Computed values

According to PBE0, Na2Zn3Te4 (P-43m) has a calculated Eg^dir of 2.744 eV.

At the HSEsol level, MnI2 (C2/m) shows a total magnetic moment per atom of 0.0 Bohr magnetons per atom.

At the HSE06@PBE level, Zn2SSe (Cm) shows a calculated Eg^dir of 2.747 eV.

According to DFT-r2SCAN, Au4GaPb (R3) has a DOS within ~0.2 eV of EF of 0.349 states/eV per atom.

At the DFT-PBE level, Nb2AlC MAX phase (-2% biaxial strain parallel to (11-20)) shows a DOS within ~0.2 eV of EF of 0.394 states/eV per atom, a strain energy Es of 12.74 meV atom⁻¹ and a mean in-plane normal stress in the tension-positive convention of -7.129 GPa.

At the DFT-PBE level, a 2D slab of HfZrSnS6 (-1.2% in-plane biaxial strain) shows an average nearest-neighbor distance of 2.558 Å, a geometric thickness (center to center of the outermost atoms) of 2.965 Å, a smallest first-neighbour distance of hafnium of 2.551 Å and a longest Hf–X distance (X = first-shell neighbor) of 2.551 Å.

Experiment gives HgTe (F-43m) a volume of 34.01 Å³/atom (diffraction). At the DFT (LDA) level, wurtzite HgTe (P63mc) shows an average volume per atom of 34 Å³ per atom.

Measurements on AgNO3 (Pbca) find a volume of 12.97 Å³/atom (diffraction). At the DFT (LDA) level, AgNO3 (R-3c) shows an average volume per atom of 12 Å³ per atom.

At the HSE06@PBE level, a 2D slab of GeSb2S4 (remark: doubtful: differences from other cells or methods may come from unequal k-meshes, smearings or other settings) shows a calculated bandgap energy of 0.5 eV.

At the PET-OMat-S (machine-learned potential) level, a 2D slab of lead chloride (+3% in-plane biaxial strain) (remark: without LO-TO splitting) shows a highest-frequency Γ mode without LO–TO splitting of 159 1/cm.

At the MS2 level, LaPd2In (P63/mmc) (under 8 GPa) shows a calculated bandgap energy of 0.0 eV.

According to HSE06@PBE, HfZr3O8 (P-4m2) (-0.8% uniaxial deformation along [001]) has a calculated Eg^dir of 6.139 eV.

In experiments on unstrained HfSe2 (CdI2 type, P-3m1), the electronic permittivity is 8.05 (in the basal plane, 298 K, infrared reflectance). In experiments on unstrained HfSe2 (P-3m1), the refractive index is 2.84 (at 589 nm, only one index listed). According to DFT-r2SCAN, hafnium diselenide (P21/c) (+1% biaxial strain parallel to (100)) (remark: doubtful) has a ⟨ε∞⟩ of 11.38 and a polarization-averaged long-wavelength refractive index of 3.373.

In experiments on ZnTe (F-43m), the band gap is 2.25 eV (cubic, 300 K). At the PW91 level, zinc telluride shows a calculated Eg^dir of 1.051 eV.

According to DFT (LDA), ScCo4Al8 (I4/mmm) (+0.8% biaxial strain in the (110) plane) has a calculated bandgap energy of 0.0 eV.

At the DFT-PBEsol level, Ga4AlBAs6 (Cm) shows an enthalpy of formation of -0.2 eV/atom.